tetragonal Na3S4Sb [P-421c] | r2SCAN+rVV10 | volume per atom: 23 A^3/atom; vs experiment: volume = 23.39 Å³/atom (diffraction)
PbSc [P4/mmm] | r2SCAN meta-GGA | volume per atom: 24 A^3/atom